Calculated properties

tetragonal CdCsP [P4/nmm] by the study of doping limits (r2SCAN+rVV10, against HSE06's band edges) => n-type doping limit below the conduction band minimum -0.32 eV, p-type pinning energy relative to the VBM -0.36 eV, lower of the n-type and p-type doping limits -0.36 eV
monoclinic SiTeS [C2/m] by r2SCAN+rVV10 => donor level depth EC − ED (hydrogenic model) 351.7 meV, aB* of a hydrogen-like donor 3.0 angstrom, static relative permittivity εr screening a point charge 6.4
chalcopyrite NaPN2, (110) surface by r2SCAN+rVV10 => surface energy σ 1.73 J/m²
K2Mo3O10 [C2/c] by r2SCAN => bulk modulus B0 25 GPa
rhombohedral Ba3InB3O9 [R-3] by r2SCAN => computed bandgap 4.36 eV
orthorhombic GaMg2AsN4 [Pmn2_1] by the Bethe-Salpeter equation (on r2SCAN's bands) => lowest singlet exciton binding energy from the Bethe–Salpeter equation 0.171 eV, energy of the first bright exciton relative to the lowest singlet exciton 93 meV, offset above S1 of the lowest singlet exciton that is not optically dark 93 meV
orthorhombic Ga3IrY4 [Pmm2] by r2SCAN => average volume per atom 23.2 Å³ per atom
SrCu3Ga2 [Cmcm], (100) surface by r2SCAN (remark: on the SrCu side of (100), N next to Sr, H to Cu) => r2SCAN dissociative adsorption energy of NH3 (adjacent fragments) -1.90 eV
rhombohedral Ti4ZrN2 [R-3m] by r2SCAN (remark: the magnetic order is undecided) => maximum local moment m_max 0.24 μ_B, μ0M 0.00 T, magnitude of the spin polarisation of the Fermi-level density of states 0.00 %, ferromagnetic stabilization energy relative to the lowest competing magnetic order 0.0 meV per magnetic atom
hexagonal BiIn2 [P6_3/mmc], (21-30) surface by r2SCAN+rVV10 (remark: perhaps lowered by a distortion) => surface energy σ 0.48 J/m²
cubic K2Cs [Fd-3m], (211) surface by RPBE => surface energy σ 0.08 J/m²
inverse Heusler CoMn2Si, (100) surface by r2SCAN => surface energy σ 2.02 J/m²
InGaAs2 [I-42d], (102) surface by r2SCAN (remark: on (102), O next to Ga, H to As) => DFT-r2SCAN reaction barrier for H2O dissociation from the adsorbed molecular precursor 0.94 eV, dissociative adsorption barrier of gas-phase H2O (r2SCAN) 0.13 eV, r2SCAN dissociative adsorption energy of H2O (adjacent fragments) -0.38 eV, r²SCAN transition state energy for dissociative chemisorption of H2O 0.127 eV
C15 Mo2Zr, (331) surface by r2SCAN => surface energy σ 2.87 J/m²
Sc2NiAl4Ge2 [I4/mmm] by r2SCAN+rVV10 => elastic shear modulus 67 GPa, tensile modulus 166 GPa
rock-salt ZrC [Fm-3m], no spin by r2SCAN => average volume per atom 13.1 Å³ per atom [experiment: ZrC (Fm-3m): volume 12.98 Å³/atom (298 K, diffraction)]
tetragonal Al2RhMn [P4/mmm] by r2SCAN => elastic shear modulus 95 GPa, tensile modulus 229 GPa
monoclinic Hf4N [C2/m] by r2SCAN => density 13.16 g cm⁻³, energy relative to competing phases -1 meV atom⁻¹, cohesive energy 6.89 eV/atom, electronic DOS g(EF) 0.42 per eV per atom
monoclinic Zr3Tl2Te6 [C2/m] by r2SCAN => total magnetic moment per atom 0.00 μB/atom
orthorhombic ZnRuB [Fddd] by r2SCAN+rVV10 => elastic shear modulus 37 GPa, tensile modulus 104 GPa
rhombohedral InCdSbTe [R3m] by r2SCAN+rVV10 => ECS flatness 1, surface energy weighted by Wulff facet area fractions 0.47 J/m²
rhombohedral KZr2As3O12 [R-3c] by r2SCAN => optical dielectric constant calculated with r2SCAN 2.99
orthorhombic La5Sb4Br [Immm], (105) surface by r2SCAN+rVV10 => surface energy σ 0.66 J/m²
monoclinic PaBi3La12O28 [C2/m] by r2SCANh => average volume per atom 16.0 Å³ per atom
tetragonal In6Sr [P4/nbm] by r2SCAN+rVV10 => density 6.66 g cm⁻³, energy relative to competing phases -7 meV atom⁻¹, cohesive energy 2.84 eV/atom, electronic DOS g(EF) 0.37 per eV per atom
2H-CoAgO2 [P6_3/mmc] by r2SCAN+U+rVV10 => total magnetic moment per atom 0.00 μB/atom
hexagonal BaGaBO3F2 [P6_3/m], Mg substitutional on Ga (Mg_Ga) by the study of a defect (r2SCAN, along one configuration coordinate) => defect emission linewidth (FWHM) at T = 300 K 0.87 eV, Huang–Rhys parameter S of the defect center 18.7
monoclinic Pd5Si [C2/m] by PBEsol => heat of formation -0.44 eV/atom
CaCu5-type Ni5Y by r2SCAN => total magnetic moment per atom 0.32 μB/atom
monoclinic Sn2CuSb3 [Cc], (110) surface, sites: 1 by RPA, on RPBE's structures => nitrogen adsorption energy in the random phase approximation 1.19 eV
tetragonal Ga2Co5Mn [P4/mmm] by r2SCAN => average volume per atom 11.5 Å³ per atom
monoclinic Cu15NaCs16Se16 [C2/m] by HSEsol => computed Eg (with SOC) 2.45 eV, density 4.59 g cm⁻³, energy relative to competing phases 49 meV atom⁻¹